When neodymium hafnium nitride (Nd2HfN3) (P-3m1) is calculated with r²SCAN, the formation energy is -1.71 eV per atom.
When VO4BFH (P-1) is calculated with r2SCAN+U+rVV10, the formation energy is -2.17 eV per atom.
We ran r²SCAN on CaWO4 (P2/c) and found that its formation energy is -2.85 eV per atom. As measured, CaWO4 (I41/a) has a formation enthalpy of -1645.2 kJ/mol (single crystal, 298 K).
When MgCuAgSiTe3Se (Pc) is calculated with r2SCAN+rVV10, the formation energy is -0.38 eV per atom.
When copper hafnium iodide (Cu2HfI6) (P2_1/c) is calculated with r2SCAN+D4, the formation energy is -0.65 eV per atom.
We ran r2SCAN+rVV10 on TlAsO2 (P2_1/c) and found that its formation energy is -1.18 eV per atom.
When YPd2Al3 (P6/mmm) is calculated with r²SCAN, the formation energy is -0.90 eV per atom.
When Ti2GeMo(PO4)6 (R3) is calculated with r2SCAN+U+rVV10, the formation energy is -2.48 eV per atom.
We ran r²SCAN on the Ni-Pd-Pt compound NiPd2Pt2 (P4/mmm) and found that its formation energy is -0.08 eV per atom.
When ordered FeGa2.5Al0.5 (C2/m) is calculated with r2SCAN+rVV10, the formation energy is -0.13 eV per atom.
When K3LuH6 (P21/c) is calculated with HSE, the formation energy is -0.33 eV per atom.
When BeAl2SiN4 (I-4) is calculated with r²SCAN, the formation energy is -1.48 eV per atom.
We ran r²SCAN on the Rh-Fe-Ga compound Rh2FeGa (I4/mmm) and found that its formation energy is -0.55 eV per atom.
When the Ni-Pt compound NiPt (Fd-3m) is calculated with r²SCAN, the formation energy is -0.07 eV per atom. Experiment gives NiPt (P4/mmm) a formation enthalpy of -19 kJ/mol (298 K, calorimetry).
When the Mg-Co-Ga compound MgCoGa2 (I4/mmm) is calculated with r²SCAN, the formation energy is 0.01 eV per atom.
We ran r2SCANh on Zn8Ge6IrNbO24 (P-1) and found that its formation energy is -1.71 eV per atom.
We ran r²SCAN on RaBe2As2 (P-3m1) and found that its formation energy is -0.56 eV per atom.
We ran r2SCAN+rVV10 on indium gallium arsenide (InGa2As3) (Cmc2_1) and found that its formation energy is -0.40 eV per atom.
When Nb2AsSe2 (P6_3/mmc) is calculated with r²SCAN, the formation energy is -0.91 eV per atom.
We ran r2SCAN+rVV10 on magnesium zirconium titanium nitride (Mg2ZrTiN4) (P2/m) and found that its formation energy is -1.61 eV per atom.
We ran r²SCAN on zirconium thallium carbide (Zr4Tl2C3) (P-3m1) and found that its formation energy is -0.73 eV per atom.
We ran r²SCAN on Y4N2SF2 (R-3m) and found that its formation energy is -2.66 eV per atom.
We ran r²SCAN on nickel indium tin sulfide (Ni3InSnS2) (P2/m) and found that its formation energy is -0.43 eV per atom.
When Ta41Sb6Se10 (C2) is calculated with r²SCAN, the formation energy is -0.29 eV per atom.
When thallium copper scandium sulfide (Tl5Cu4Sc10S20) (Cmcm) is calculated with r2SCAN+rVV10, the formation energy is -1.56 eV per atom.
When In2(CN2)3 (P63/mcm) is calculated with r²SCAN, the formation energy is 0.03 eV per atom.
We ran r²SCAN on the Y-Rh-Ga compound Y3Rh8Ga3 (Pm-3m) and found that its formation energy is -0.54 eV per atom.
When barium bismuth chloride (BaBiCl5) (C2/c) is calculated with HSEsol, the formation energy is -1.74 eV per atom.
When magnesium scandium zirconium nitride (Mg6ScZr5N12) (I-4m2) is calculated with r²SCAN, the formation energy is -1.54 eV per atom.
When CaSr5Si2O10 (P4/mcc) is calculated with HSE, the formation energy is -3.00 eV per atom.
When potassium lanthanum telluride (KLa2Te3) (P-3m1) is calculated with r2SCAN+rVV10, the formation energy is -1.77 eV per atom.
When hexagonal LaKF4 (P-6) is calculated with GGA-PBEsol, the formation energy is -3.72 eV per atom.